tetragonal Tb2PtAl4Si2 in No. 139 was studied in DFT (r2SCAN), where its unscreened plasma frequency ωp from the r²SCAN functional equals 3.98 eV, its ρ(300 K) for 8 nm × 8 nm wire from r2SCAN equals 34.2 micro-ohm cm, its phonon-limited resistivity at 77 K from the Ziman formula (r2SCAN) equals 3.70 micro-ohm cm, its τ_Drude (300 K, r2SCAN) equals 11.3 fs, its phonon-limited TCR at 300 K equals 0.378 % per K and its ratio of the largest to the smallest principal resistivity calculated with r2SCAN equals 4.53. rhombohedral NiTiF6 in No. 148 was studied in hybrid DFT (HSE06), where its calculated band gap equals 5.0 eV. CrV2Te4 in Cm was studied in r2SCAN+rVV10, where its spectral width of the hyperbolic region equals 0.00 eV, its C* equals 3, its lightness in CIE L*a*b* colour space equals 65, its CIE a* equals 0.00, its b* component in CIE L*a*b* color space equals -3 and its lowest plasma energy ħω_p over all polarisations equals 1.09 eV. ZnMnF6 in R-3 was studied in r2SCAN+U, where its mean free path at which the normalized cumulative κph reaches 0.5 at 300 K in r²SCAN+U BTE calculations equals 18.4 nm and its four-phonon scattering fraction for heat-carrying modes at 300 K from the Boltzmann transport equation with r2SCAN+U equals 12.0 %. Within DFT (r2SCAN), the (211) surface of CuGaSnS4 in I-4 (remark: may be polar) is found to have a surface energy σ of 0.6 J m-2. Within a model fitted to full electron-phonon transport (PBEsol, on bands fitted to HSE06's, with spin-orbit coupling), Rb2Ag2SnTe4 in Fmm2 is found to have a highest direction-averaged hole power factor (PF), modeled by a fit to full matrix elements of 8.8 μW/(cm K²) and an n-type PF_max (averaged over directions, model fitted to full electron-phonon matrix elements) of 5.7 μW/(cm K²). Experiment gives GeO2 (rutile, P42/mnm) a band gap of 4.68 eV (10 K, optical absorption). pyrite-type GeO2 was studied in hybrid DFT (HSE06), where its calculated smallest direct band-gap energy Eg,dir equals 3.06 eV. monoclinic Fe7Si4O16 in No. 14 was studied in PBEsol+DMFT at 600 K with no U on the anions (remark: with a gap that is probably too wide), where its DMFT absorption onset (α = 5 μm⁻¹) in the insulating state equals 4.6 eV, its α_DMFT(λ = 633 nm) equals 0.0 per μm, its reflectivity at 633 nm (DMFT) equals 9 %, its calculated paramagnetic bandgap Eg in the dynamical mean-field theory optics calculation equals 2.5 eV and its solar absorptance αs of the 200 nm insulating film (DMFT) equals 0.00 %.